Simulation summary

We ran r2SCAN on BaAuSb [P6_3/mmc] and found that its formation energy is -1.08 eV per atom.

We ran r2SCAN on Pd3Au3Zn2Al4 [P4/mmm] and found that its formation energy is -0.54 eV per atom.

When LiRh6In5 [C2/m] is calculated with PBEsol, the formation energy is -0.43 eV per atom.

When AcNi2As2 [I4/mmm] is calculated with r2SCAN, the formation energy is -0.85 eV per atom.

When Ti2Cu2GeSi [P4/nmm] is calculated with r2SCAN, the formation energy is -0.52 eV per atom.

When chalcopyrite ZnGeSb2 [I-42d] is calculated with HSEsol, the formation energy is -0.04 eV per atom.

We ran r2SCAN on Ti19N20 [P-1] and found that its formation energy is -1.92 eV per atom.

We ran r2SCAN on MnPt4Ga2 [Ibam] and found that its formation energy is -0.56 eV per atom.

When Hg2ZnBeS4 [I-4] is calculated with r2SCAN, the formation energy is -0.64 eV per atom.

We ran r2SCAN+U on K2Os2O9 [P-1] and found that its formation energy is -1.19 eV per atom.

We ran r2SCAN+rVV10 on Os2As2TeSe [P21] and found that its formation energy is -0.22 eV per atom.

When Ba2Sr2O(O2)3 [Pmma] is calculated with r2SCAN+rVV10, the formation energy is -2.27 eV per atom.

We ran r2SCAN+rVV10 on Li19Ga8C48 [P3m1] and found that its formation energy is -0.10 eV per atom.

When 4H-tin(IV) sulfide is calculated with r2SCAN+rVV10, the formation energy is -0.52 eV per atom. In the lab, SnS2 (P-3m1) shows a formation enthalpy of -167 kJ/mol, or -0.577 eV/atom (298 K).

When iridium(III) fluoride (IrF3) [R-3c] is calculated with r2SCAN+rVV10, the formation energy is -1.54 eV per atom. Experimentally, IrF3 (R-3c) has a formation enthalpy of -1013 kJ/mol for Ir2F6 (0 K).

When CdS2 [Pnnm] is calculated with r2SCAN+rVV10, the formation energy is -0.47 eV per atom.